Calculations on ordered Ta0.5Nb0.5C [P-6m2] (at 10 GPa) with PBE yield an a-axis lattice constant of 3.654 Å, a c-axis lattice parameter of 4.385 Å, a calculated density of 9.757 g/cm³, a mean nearest-neighbour (NN) spacing of 2.110 Å, a shortest center-to-vertex distance in the C coordination polyhedron of 2.110 Å and a first-shell C bond distance (max.) of 2.192 Å.

Calculations on Cd2HgSeTe2 [P3m1] (+0.75% biaxial strain in the (0001) plane) with r2SCAN yield an a-axis lattice constant of 4.596 Å, a c-axis lattice parameter of 11.03 Å, a calculated density of 6.254 g/cm³, a mean nearest-neighbour (NN) spacing of 2.757 Å, a shortest center-to-vertex distance in the Te coordination polyhedron of 2.825 Å and a first-shell Te bond distance (max.) of 2.844 Å.

With PBE, we obtain for Ba2BiO6Ta [Pmm2] (+3% strain applied along the [001] axis) an a-axis lattice constant of 4.046 Å, a cell parameter along the b axis of 7.948 Å, a c-axis lattice parameter of 5.739 Å, a calculated density of 6.844 g/cm³, a mean nearest-neighbour (NN) spacing of 2.142 Å and a shortest center-to-vertex distance in the Bi coordination polyhedron of 2.221 Å.

With r2SCAN, we obtain for CaGe2Pd2 [I4/mmm] (+3% (001) biaxial strain) an a-axis lattice constant of 4.418 Å, a c-axis lattice parameter of 9.845 Å, a calculated density of 6.883 g/cm³, a mean nearest-neighbour (NN) spacing of 2.673 Å, a shortest center-to-vertex distance in the Ge coordination polyhedron of 2.514 Å and a first-shell Ge bond distance (max.) of 2.516 Å. In the lab, unstrained CaGe2Pd2 (ThCr2Si2-type tetragonal, I4/mmm) shows a = 4.322, c = 9.967 Å (300 K, powder XRD).